Calculated properties

Q: What does mBJ give for SnGeO4 (space group Pmn2_1, No. 31) (ε_[100] = +1%, uniaxial)?
A: The calculated band gap is 2.68 eV.

Q: What does MS2 give for Nb5CN4 (space group P-6m2)?
A: The calculated band gap is 0.00 eV.

Q: What does DFT (PBE) give for orthorhombic caesium lead bromide (+2.4% (001) biaxial strain, out-of-plane dimension fixed)?
A: The calculated band gap is 2.79 eV.

Task: estimate the DFT (PBE) result for ThCr2Si2-type Ni2BaAs2 (ε_[001] = -2%, uniaxial).
Answer: calculated band gap 0.00 eV
In the lab, unstrained Ni2BaAs2 (I4/mmm) shows a band gap of 0 eV (metallic, no gap).

Task: estimate the PBE0 result for Al2InBN4 (space group Pm, No. 6).
Answer: calculated band gap 3.90 eV

Task: estimate the DFT (PBEsol) result for Ni2FeMn (space group C2/m, No. 12) (+2% strain along the [100] axis, no transverse cell relaxation) (remark: not the ground state).
Answer: calculated band gap 0.00 eV

Q: What does DFT (PBE) give for CdPb4Se3Te2 (space group Cm, No. 8)?
A: The calculated band gap is 0.64 eV.

Task: estimate the HSE06 hybrid DFT result for an atomically thin sheet of Sc2SeTe2 (+3% in-plane uniaxial strain perpendicular to the shortest lattice vector, other dimensions fixed).
Answer: calculated band gap 1.52 eV

Task: estimate the mBJ result for Zn2SeTe (space group R3m, No. 160).
Answer: calculated band gap 1.89 eV
When ZnSe0.5Te0.5 (alloy, F-43m) is measured, the band gap is 2.3 eV.

Q: What does revPBE give for Sc2AgTiN4 (space group P-6m2) (-1.5% biaxial strain in the (0001) plane)?
A: The calculated band gap is 0.00 eV.

Q: What does GW (G₀W₀@PBE) give for AlN (aluminium nitride) (space group F-43m, No. 216)?
A: The calculated band gap is 4.72 eV.
In experiments on AlN (F-43m), the band gap is 5.34 eV (zinc blende, indirect).

Task: estimate the GW (G₀W₀@PBE) result for Ga2PAs (space group P-4m2, No. 115) (in the Al2PAs lattice).
Answer: calculated band gap 1.79 eV
Measurements on unstrained GaP0.5As0.5 (alloy, F-43m) find a band gap of 2.05 eV.

Q: What does r2SCAN meta-GGA give for SnSi3O8 (space group P2/m, No. 10)?
A: The calculated band gap is 3.53 eV.

Task: estimate the DFT (PBEsol) result for HfTiO4 (hafnium titanate) (space group I-4m2, No. 119) (ε_[001] = +2%, uniaxial).
Answer: calculated band gap 2.33 eV
Experiment gives HfTiO4 (orthorhombic, Pbcn) an optical gap of 3.42 eV (film, annealed, indirect allowed transition, XPS Hf:Ti 0.38:0.62, optical absorption).

Q: What does HSEsol give for ScYAl2N4 (space group P4/mmm)?
A: The calculated band gap is 1.55 eV.

Q: What does HSE06@PBE give for high quartz (silicon(IV) oxide) (+2% (10-10) biaxial strain, out-of-plane dimension fixed)?
A: The calculated band gap is 7.32 eV.
When unstrained SiO2 (amorphous, fused silica) is measured, the band gap is 9.0 eV (298 K).

Task: estimate the DFT (PBE) result for galena (PbS) (space group Fm-3m) (+1.5% uniaxial strain along [110]).
Answer: calculated band gap 0.41 eV
When unstrained PbS (Fm-3m) is measured, the band gap is 0.4 eV (298 K).

Task: estimate the PBE+D3(BJ) result for ZrHfSe4 (space group C2/m, No. 12) (+2.25% [010]/[001] shear strain) (remark: doubtful: the gap is so narrow that the bands may be crossed or inverted).
Answer: calculated band gap 0.08 eV

Q: What does PW91 give for BeAu (space group Pm-3m)?
A: The calculated band gap is 0.00 eV.
In the lab, BeAu (P213) shows a band gap of 0 eV (a metal, no gap).

Q: What does HSE06 hybrid DFT give for RuWO5 (space group I4mm) (+2.25% shear strain between [100] and [001])?
A: The calculated band gap is 0.00 eV.

Task: estimate the HSE06@PBE result for Zr3HfSe8 (space group Pm, No. 6).
Answer: calculated band gap 1.38 eV

Task: estimate the HSEsol result for Cs2TiF6 (cesium hexafluorotitanate(IV)) (space group P-3m1, No. 164).
Answer: calculated band gap 6.93 eV

Q: What does DFT-LDA give for an atomically thin sheet of HgPbSe2?
A: The calculated band gap is 0.38 eV.

Q: What does DFT-LDA give for MnGeO3 (manganese metagermanate) (space group R3c, No. 161) (-3.6% (0001) biaxial strain, out-of-plane dimension fixed) (remark: doubtful: the gap is so narrow that the bands may be crossed or inverted)?
A: The calculated band gap is 0.05 eV.

Q: What does rSCAN give for VO (vanadium(II) oxide) (space group I4/mmm, No. 139) (at p = 2 GPa)?
A: The calculated band gap is 0.29 eV.

Task: estimate the HSE06 hybrid DFT result for ZrPbO2Se (space group P4/mmm, No. 123).
Answer: calculated band gap 1.52 eV

Q: What does PBE0@PBE give for InPS4 (space group I-4)?
A: The calculated band gap is 4.08 eV.
In the lab, it shows a band gap of 3.44 eV.

Task: estimate the HSEsol result for In2GaAlP4 (space group Cm) (-3% biaxial strain in the (001) plane).
Answer: calculated band gap 1.84 eV
Measurements on unstrained Al0.25Ga0.25In0.5P (alloy, F-43m) find a band gap of 2.25 eV (disordered alloy, at direct-indirect crossover composition).

Task: estimate the HSE06 hybrid DFT result for Cs2LiSbI6 (space group Fm-3m).
Answer: calculated band gap 2.28 eV

Q: What does PBE0@PBE give for AlBNP (space group P-6m2, No. 187) (ε_[11-20] = +2%, uniaxial)?
A: The calculated band gap is 1.00 eV.

Task: estimate the DFT-LDA result for B5P3Sb2 (space group R3m, No. 160).
Answer: calculated band gap 0.28 eV

Q: What does r²SCAN+rVV10 give for rhombohedral bismuth triselenide (space group R-3m, No. 166) (under biaxial strain of +1% in the (0001) plane)?
A: The calculated band gap is 0.33 eV.
In experiments on unstrained Bi2Se3 (tetradymite, R-3m), the band gap is 0.27 eV (298 K).